DFT results

compound  symmetry  case  measured  method  mean atomic volume [Å3/atom]
Zn-Sc-Pd compound Zn₂ScPd₂  C2/m, monoclinic  -  -  r²SCAN+SOC  15.8
15R-zinc(II) sulfide  -  -  volume 19.85 Å³/atom (15-layer polytype, diffraction)  DFT-r2SCAN  19.6
ZnSnF6  R-3  -  volume 13.55 Å³/atom (diffraction)  vdW-DF  13.4
Cu3Sn  P63/mmc  +1% biaxial strain in the (0001) plane  unstrained Cu3Sn (Cmcm): volume 14.29 Å³/atom (293 K, diffraction)  DFT-HSE06  14.6
wurtzite boron monophosphide  -  +1.6% strain applied along the [11-20] axis  unstrained BP (F-43m): volume 11.77 Å³/atom (diffraction)  vdW-DF3-opt2  11.8
Si2CGe  Fmm2  -  -  DFT-PBEsol  16.3
CuAl  Pm-3m  -  CuAl (C2/m): volume 14.03 Å³/atom (diffraction)  DFT-PBEsol  13.0
CsRbS (cesium rubidium sulfide)  R-3m, rhombohedral  -  -  DFT-r2SCAN  42.3
kesterite Cu₂ZnSiTe₄  -  -  -  DFT-HSE06  26.9
211 MAX phase Ta₂AlC  -  -  -  rMS-RPBEl  14.3
Y-Cu-In compound Y₂CuIn  P4/mmm, tetragonal  -  -  PET-OMAD-S (machine-learned potential)  22.8
Zr-Au-Zn compound ZrAu₄Zn₃  P4/mmm, tetragonal  -  -  N12  16.7
ZrAuCl₆ (zirconium gold chloride)  P-1, triclinic  -2% (010) biaxial strain  -  r²SCAN+D3(BJ)-ATM  24.8
In₂Ga₂S₃Se  Cm, monoclinic  -  -  r²SCAN+rVV10  24.7
Ac₂O₂Se  P-3m1, trigonal  -  -  MACE-MPA-0+D3(BJ) (machine-learned potential)  22.0
CdZn₃Te₃S  Amm2, orthorhombic  -  -  DFT-PBEsol  27.0
Be₂Br₃I  Cm, monoclinic  -  -  r²SCAN+D3(BJ)  29.0
InAl₄P₃As₂  Imm2, orthorhombic  -1.2% (001) biaxial strain  -  DFT-r2SCAN  22.1
Na₂CdOTe  P4/mmm, tetragonal  -  -  vdW-DF2  21.3
YPdAs (yttrium palladium arsenide)  P-6m2, hexagonal  -  -  optB88-vdW  20.6
V6IrGe  Pm-3  -  -  HISS  13.0
InO (indium(II) oxide)  I4/mmm, tetragonal  under 8 GPa  -  DFT-PBEsol  16.7
VTa5Pt2  P-4m2  -  -  LAK  17.3
Mg-Zr-Rh compound MgZr₂Rh  P4mm, tetragonal  -  -  DFT-PBEsol  19.2
AgAuSnO₂ (silver gold tin oxide)  C2/c, monoclinic  -  -  DFT-PBEsol  16.3
Cu₂PbTe₃ (copper lead telluride)  Imm2, orthorhombic  -  -  DFT-r2SCAN  29.8
CuAsSe  P-3m1, trigonal  -  CuAsSe (Pbcn): volume 21.29 Å³/atom (diffraction)  PET-MAD-S 1.6 (machine-learned potential)  21.7
Zr-Ni-Zn compound ZrNi₂Zn₃  P6/mmm, hexagonal  -  -  N12  13.9
Al₃N₂P  I-4m2, tetragonal  -  -  HISS  13.0
GaAlN₂ (gallium aluminum nitride)  Cm, monoclinic  -  -  DFT (LDA)  10.7
Ti₂Pt₂SnSi (titanium platinum tin silicide)  P-4m2, tetragonal  -  -  DFT-PBEsol  18.0
ZrTiSi₂O₈  Immm, orthorhombic  -  -  DFT (LDA)  9.5